{"formula": "Ni2In-type SrF2", "sg": "P6_3/mmc", "xc": "DFT (r2SCAN)", "V/N [Å³/atom]": 14.0, "experiment": "SrF2 (Fm-3m): volume 15.54 Å³/atom (diffraction)"}
{"formula": "cubic ScFe", "sg": "Fd-3m", "xc": "DFT (r2SCAN)", "largest atom-resolved magnetic moment [Bohr magnetons]": 2.71, "saturation magnetic polarisation Js [T]": 0.55, "modulus of the electron spin polarization P(EF) [%]": 60, "energy advantage of parallel spin alignment over the best alternative arrangement [meV per magnetic atom]": 74}
{"formula": "orthorhombic In2Si", "sg": "Cmcm", "xc": "DFT (r2SCAN)", "calculated electronic band gap [eV]": 0.00}
{"formula": "CaMnTiN3", "sg": "Pmmn", "xc": "DFT (r2SCAN)", "largest atom-resolved magnetic moment [Bohr magnetons]": 2.95, "saturation magnetic polarisation Js [T]": 0.00}
{"formula": "orthorhombic Fe2Mo2O9", "sg": "Cmc2_1", "xc": "r²SCAN+U", "magnetic moment per atom [μB/atom]": 0.00}
{"formula": "LuMnO3", "sg": "Pnma", "xc": "DFT (r2SCAN)", "V/N [Å³/atom]": 10.9, "experiment": "LuMnO3 (P63cm): volume 11.98 Å³/atom (diffraction)"}
{"formula": "L21 Fe2VGe", "xc": "DFT (PBEsol)", "magnetic moment per atom [μB/atom]": 0.00}
{"formula": "tetragonal Li2BeCl4", "sg": "I-42m", "xc": "DFT (r2SCAN)", "magnetic moment per atom [μB/atom]": 0.00}